Calculated properties

- yttrium scandium gallium nitride YSc2Ga3N6 in P3m1, P = 9 GPa: HSE06 computed band gap 1.7 eV
- Si2CN4 in Aea2: GLLB-SC computed band gap 7.1 eV
- zinc-blende ZnSe in F-43m: PBE0@PBE computed band gap 2.9 eV [measured: band gap = 2.82 eV (zincblende, 0 K)]
- lanarkite-type dilead molybdate: HSE06@PBE computed band gap 3.9 eV [measured: band gap = 4.25 eV (single crystal, optical absorption edge)]
- LaCuOS (lanthanum copper oxysulfide) in P4/nmm, +2% (001) biaxial strain: LDA computed band gap 1.5 eV [measured: unstrained LaCuOS (ZrCuSiAs type, P4/nmm): band gap = 3.1 eV (direct)]
- Sc3InN4 in Pm-3m: PBE+D2 computed band gap 0.5 eV
- Cd3ZnS2Se2 in Cm: PBEsol computed band gap 0.8 eV
- cadmium copper sulfide CdCuS2 in R3m: r2SCAN computed band gap 0.0 eV